crystal & symmetry & case & lab value & theory & remark & result \\
\hline
cubic EuZn3 & Fm-3m & (110) facet, 7.0 Å slab & - & PBEsol & - & average nearest-neighbour interatomic distance 2.763 angstrom; slab thickness between the outermost nuclei 5.296 angstrom; closest atom–atom distance 2.653 angstrom \\
monoclinic NbS2Cl2 & C2/m & neutral interstitial Li atom (Li_i), supercell size: 30 atoms & - & PBE & doubtful & net spin magnetic moment per cell 0.333 μ_B; largest local spin magnetic moment μ_spin 0.045 μ_B \\
rhombohedral Cu4SnP10 & R3m & Se on the P site (Se_P) (site 1 of 4), on 1 of 20 sublattice sites & - & r²SCAN & - & lattice parameter a 7.283 angstrom; lattice parameter c 17.78 angstrom; mean dopant-site bond length (CN = 4) 2.395 angstrom; relative change in volume per atom 0.252 % \\
tetragonal YCuAsP & P4/nmm & Hf on the Y site (Hf_Y), on 1 of 8 sublattice sites & - & PBEsol & - & DOS near E_F (about ±0.4 eV) 0.179 states/eV per atom \\
rhombohedral MoRe & R-3m & (10-10) facet, 6.4 Å slab & - & LDA & doubtful: it includes the strain energy of another functional's geometry & γ_surf 3.39 J/m² \\
tetragonal AgO & P42/mmc & (101) facet, 11.1 Å slab & - & PBE & doubtful: it includes the strain energy of another functional's geometry & γ_surf 0.55 J/m² \\
GeSi2C2Sn & Cm & (010) surface, 5.1 Å film & - & PBEsol & - & workfunction 5.01 eV \\
wurtzite CdTe & P63mc & (10-10) facet, 7.9 Å slab & CdTe (cubic, F-43m): electron affinity = 4.28 eV & LDA & - & electron affinity 4.08 eV \\
rock-salt TiC & - & (001) facet, 8.6 Å slab & - & r2SCAN+rVV10 & - & DOS near E_F (about ±0.2 eV) 0.142 states/eV per atom \\
tetragonal Hf3Ge2 & P4/mbm & (100) facet, 3.6 Å slab & - & PBE & - & workfunction 3.90 eV \\
InPb & C2/m & (010) surface, 3.4 Å film & - & PBEsol & - & DOS near E_F (about ±0.2 eV) 0.603 states/eV per atom \\
rhombohedral LiFe6Ge4 & R-3m & - & volume = 13.13 Å³/atom (diffraction) & PBEsol & - & average volume per atom 12.2 Å^3/atom \\
trigonal ordered Ge0.75Si0.25 & P3m1 & As on the Si site (As_Si) (site 1 of 2), on 1 of 8 sublattice sites & - & PBEsol & - & lattice parameter a 3.992 angstrom; lattice parameter c 12.95 angstrom; mean dopant-site bond length (CN = 4) 2.515 angstrom; relative change in volume per atom 0.952 % \\
orthorhombic GeS & Pnma & - & hole mass = 2.44 m_e (orthorhombic layered, along c, 77 K, ARPES) & PBE & doubtful & reciprocal of the direction-averaged inverse hole effective mass 0.444 m₀ \\
tetragonal MoGeSi & I4mm & (110) facet, 7.0 Å slab & - & revPBE & - & workfunction 4.22 eV \\
α-GeTe & R3m & (11-20) surface, 6.2 Å film & - & PBEsol & - & average nearest-neighbour interatomic distance 2.669 angstrom; slab thickness between the outermost nuclei 4.034 angstrom; closest atom–atom distance 2.564 angstrom \\
rhombohedral Hg2PBr & R3m & - & - & PBE & - & E_form -0.13 eV atom⁻¹ \\
4Hc-TaSe2 & P63mc & P substituting for Se (site 2 of 4), 1 in 24 & - & PET-OMAD-S (machine-learned potential) & doubtful: it includes the strain energy of another functional's geometry & energy of substitution 1.31 eV \\
rhombohedral In2CS & R3m & (11-20) facet, 7.6 Å slab & - & PBE & - & E_vac − E_VBM 4.90 eV \\
ordered HfSe0.5S1.5 & - & freestanding sheet & - & optB88-vdW & doubtful: it includes the strain energy of another functional's geometry & ΔE_mix vs. isostructural 2D HfS2 and 2D HfSe2 0.642 meV atom⁻¹ \\
rhombohedral PbSnSSe & R3m & (11-20) facet, 8.4 Å slab & - & PBE0@PBE & - & electron affinity 3.04 eV \\
trigonal Nb2W2SSe7 & P3m1 & neutral antisite W on the Nb sublattice (W_Nb) (site 1 of 2), relative to the pure elements, supercell of 48 atoms & - & PET-MAD-S 1.6 (machine-learned potential) & doubtful: it includes the strain energy of another functional's geometry & energy of formation 0.89 eV \\
orthorhombic InAl2P3 & Cmc21 & (100) facet, 6.0 Å slab & - & HSE06@PBE & - & computed band gap 2.04 eV \\
Ge3Si3N8 & P3 & neutral H interstitial, 28-atom cell, from the pure elements & - & PBEsol & - & energy of formation 2.21 eV \\